Simulation summary

tetragonal Nb₂Ni (space group I4/mcm) by MACE-MPA-0 (machine-learned potential) => average volume per atom 16 Å^3/atom
orthorhombic IrSiTi (space group Pnma) by PBEsol+DMFT => largest paramagnetic-state d-shell local moment at long times 0.173 μB, instantaneous d-shell moment (maximum over sites) 1.605 μB
(100)-oriented monoclinic Ag₂Al surface (space group C2/m), 19.8 Å slab by r2SCAN+rVV10 => work function 4.4 eV
Ti8AlSb2 (space group C2/m) by HISS => calculated band-gap energy 0.0 eV
monoclinic Ag₂Au₃In (space group P2/m) by PBEsol => frequency of the lowest Γ-point optical mode (negative values denote imaginary frequencies) 50.65 cm^-1
tetragonal AgLaMgSi₂ (space group I-4m2) by OFR2 (remark: doubtful: it includes the strain energy of another functional's geometry) => formation energy per atom -0.5 eV/atom
trigonal Cd₂PbSTe₂ (space group P3m1) by MACE-MPA-0 (machine-learned potential) => average volume per atom 37 Å^3/atom
rhombohedral I₆InNa₂Y (space group R3), neutral Na vacancy defect (site 2 of 2), 30-atom host supercell, chemical potentials taken from the elemental phases by MS2 (remark: doubtful: it includes the strain energy of another functional's geometry) => E_form 2.8 eV
HfSSe₃Ti, neutral S vacancy defect in a sheet, 36-atom host supercell, chemical potentials taken from the elemental phases by r2SCAN => E_form 2.4 eV
tetragonal HfPt₆Y (space group P4/mmm) by BEEF-vdW => density of states N(E) averaged over approximately EF ± 0.4 eV 0.516 states/eV per atom
Ta2CN (space group Cmc21), neutral C-on-N antisite, 32-atom cell by r2SCAN => density of states N(E) averaged over approximately EF ± 0.4 eV 0.530 states/eV per atom
MnNi2Al4 (space group R-3m), neutral Mn vacancy, 28-atom cell, from the pure elements by SevenNet-l3i5 (machine-learned potential) => E_form 0.4 eV
orthorhombic cadmium diphosphide (space group Pna2₁), Fe substituting for Cd, 1 out of 8 by r2SCAN => substitution energy 0.9 eV
tetragonal FeGeNa₂S₄ (space group I-4), neutral Na interstitial, 32-atom supercell by r2SCAN => largest displacement of a host atom 1.470 Å
L12-ordered CrPt₃ by v2-sregTM => density of states N(E) averaged over approximately EF ± 0.4 eV 1.042 states/eV per atom, spin polarization near EF 56.18 %, maximum local spin moment 2.785 μB; vs lab value: ordered moment = 2.88 μB (for Cr, polarized neutron diffraction)
orthorhombic CHf₃N₃V (space group Amm2), neutral vanadium vacancy defect, 32-atom supercell by PBEsol+DMFT => largest paramagnetic-state d-shell local moment at long times 1.696 μB, instantaneous d-shell moment (maximum over sites) 2.320 μB